First-principles data

CdZnSeS (Pmm2) by HSE06 -> volume per atom 24.2 Å³ per atom
orthorhombic K3SrSn (Cmcm, orthorhombic) by r2SCAN+rVV10 -> volume per atom 57.8 Å³ per atom
trigonal Al4As2O9 (P-3c1, trigonal) by r2SCAN -> volume per atom 11.6 Å³ per atom
monoclinic CaPt5Si3 (C2, monoclinic), nonmagnetic calculation by r2SCAN -> volume per atom 18.0 Å³ per atom
AgHgNO3 (Imm2) by HSE06+D3 -> volume per atom 17.8 Å³ per atom
Li2MgHfS4 (I-4) by r2SCAN -> volume per atom 22.5 Å³ per atom
LaTiTaO6 (P321) by r2SCAN -> volume per atom 13.0 Å³ per atom
monoclinic In3AsSe2S (Cm, monoclinic) by HSE06+D3 -> volume per atom 26.7 Å³ per atom
CaTl2 (P63/mmc) by r2SCAN -> volume per atom 28.9 Å³ per atom
hexagonal YPtAs (P63/mmc, hexagonal) by r2SCAN -> volume per atom 20.2 Å³ per atom
orthorhombic MgS2 (Ibam, orthorhombic) by r2SCAN+D3 -> volume per atom 18.1 Å³ per atom
hexagonal NaC4N3 (P6322, hexagonal) by r2SCAN -> volume per atom 15.0 Å³ per atom
trigonal Tl6PdO3 (P-31m, trigonal) by HSE06 -> volume per atom 22.4 Å³ per atom
trigonal LaZrTaO6 (P321, trigonal) by r2SCAN -> volume per atom 13.8 Å³ per atom
RbH (Pm-3m) by r2SCAN+rVV10 -> volume per atom 22.0 Å³ per atom [measured: RbH (Fm-3m): volume = 27.35 Å³/atom (298 K, diffraction)]
monoclinic IrI4F2 (C2/m, monoclinic), nonmagnetic calculation by rev-vdW-DF2 -> volume per atom 26.6 Å³ per atom
triclinic AuSe6Br2 (P-1, triclinic) by rev-vdW-DF2 -> volume per atom 26.5 Å³ per atom
LiTaSiO5 (Cc) by PBE0 -> volume per atom 11.9 Å³ per atom [measured: LiTaSiO5 (P21/c): volume = 11.91 Å³/atom (diffraction)]
tetragonal LiPd5Se (P4/mmm, tetragonal) by r2SCAN -> volume per atom 15.6 Å³ per atom
triclinic WOSCl6 (P1, triclinic) by rev-vdW-DF2 -> volume per atom 24.5 Å³ per atom
Cs2Ag2ZrTe4 (C222) by r2SCAN -> volume per atom 37.6 Å³ per atom [measured: volume = 35.74 Å³/atom (diffraction)]
tetragonal NaAl(SO4)2 (P-4, tetragonal) by r2SCAN -> volume per atom 14.3 Å³ per atom
KLaCd2O4 (P-3m1) by r2SCAN -> volume per atom 17.4 Å³ per atom
hexagonal CsCu3S3 (P-62m, hexagonal) by PBE -> volume per atom 33.0 Å³ per atom
tetragonal LaCu2Si2 (I4/mmm, tetragonal) by r2SCAN -> volume per atom 17.2 Å³ per atom
Ba2PbO3 (Immm) by r2SCAN+rVV10 -> volume per atom 19.7 Å³ per atom
trigonal Na4Ba2O (P-3m1, trigonal) by r2SCAN+rVV10 -> volume per atom 36.0 Å³ per atom
cubic Li3In (Fm-3m, cubic) by r2SCAN -> volume per atom 18.3 Å³ per atom
NaCl-type PaC by r2SCAN -> volume per atom 16.4 Å³ per atom
rhombohedral NaInSeS (R3m, rhombohedral) by HSE06 -> volume per atom 22.5 Å³ per atom
rhombohedral CsK2Cu3P2 (R-3m, rhombohedral) by r2SCAN -> volume per atom 24.6 Å³ per atom
cubic RbK2Bi (Fm-3m, cubic) by r2SCAN+rVV10 -> volume per atom 39.7 Å³ per atom